DFT results

crystal & symmetry & case & lab value & theory & remark & formation energy [eV per atom] \\
\hline
SnSiO4 & C2 & - & - & PBE & - & -2.0 \\
Na2TaNbO6 & R3 & - & - & SevenNet-l3i5 (machine-learned potential) & - & -2.5 \\
Bi2Sb2S3Se3 & Pm & - & - & optB88-vdW & doubtful: it includes the strain energy of another functional's geometry & -0.4 \\
Zn4SnGeSi2N8 & P1 & - & - & PBEsol & - & -0.5 \\
LiAg2In2 & R-3m & - & - & LDA & doubtful: it includes the strain energy of another functional's geometry & -0.1 \\
Ge7C & P-43m & - & - & PBE & - & 0.3 \\
CsRbTl2Bi4O8 & C2 & - & - & MACE-MPA-0 (machine-learned potential) & - & -1.3 \\
NbSi2C3 & Cmc2_1 & - & - & PBE & - & 0.0 \\
Sr2AlInSn2 & P6_3mc & - & - & PBEsol & - & -0.5 \\
TaNb3V2N6 & P3m1 & - & - & MACE-MPA-0 (machine-learned potential) & - & -1.0 \\
gahnite (ZnAl2O4) & - & - & formation enthalpy = -2067 kJ/mol, or -3.06 eV/atom (cubic) & PBEsol & - & -2.7 \\
BaSr2CdFe2O6 & Cm & - & - & PBE & - & -1.9 \\
ZrTiN2 & P4/mmm & - & - & MACE-MPA-0 (machine-learned potential) & - & -1.7 \\
Li2SbNbO6 & R-3 & - & - & MACE-MPA-0+D3(BJ) (machine-learned potential) & - & -2.3 \\
IrTe2 & C2/m & - & - & PBE & doubtful: it includes the strain energy of another functional's geometry & -0.3 \\
ScInO3 & R-3 & - & - & RPBE & doubtful: it includes the strain energy of another functional's geometry & -2.3 \\
MgAgAs-type ScAuSn & - & - & - & PBE & doubtful: it includes the strain energy of another functional's geometry & -0.8 \\
Th2Al & I4/mcm & - & - & r2SCAN & - & -0.3 \\
β-Sn3N4 & P6_3/m & - & - & PBE & doubtful: it includes the strain energy of another functional's geometry & 0.3 \\
Hg4TeSe3 & P-43m & - & - & r2SCAN+D3(BJ)-ATM & - & -0.2 \\
Ti3F6Br5Cl & C2 & - & - & PBE+D3(BJ) & - & -2.3 \\
La8O8TeSSe2 & C2/m & - & - & PBEsol & - & -3.1 \\
AlIn4GaTe3Se3 & - & free-standing 2D crystal & - & LDA & doubtful: it includes the strain energy of another functional's geometry & -0.3 \\
Ga2AlN3 & Pm & - & - & r2SCAN+rVV10 & doubtful: it includes the strain energy of another functional's geometry & -1.1 \\
Ta3WN4 & Imm2 & - & - & PBEsol & - & -1.1 \\
CdMgSSe & P3m1 & - & - & PBEsol & - & -0.9 \\
orthorhombic PtSi & - & - & formation enthalpy = -120 kJ/mol, or -0.62 eV/atom (298.15 K) & optB86b-vdW & doubtful: it includes the strain energy of another functional's geometry & -0.6 \\
Pd4Se5S3 & R3 & - & - & PBEsol & doubtful: it includes the strain energy of another functional's geometry & -0.3 \\
MoRu3Si4 & P-6m2 & - & - & PBEsol & - & -0.5 \\
Na4SrCaV8O24 & P422 & - & - & LDA & doubtful: it includes the strain energy of another functional's geometry & -2.7 \\
Sn3Ge5 & P-43m & - & - & SevenNet-l3i5 (machine-learned potential) & - & 0.0 \\
Cd2SSe & R-3m & - & - & PBE+D4 & doubtful: it includes the strain energy of another functional's geometry & -0.6 \\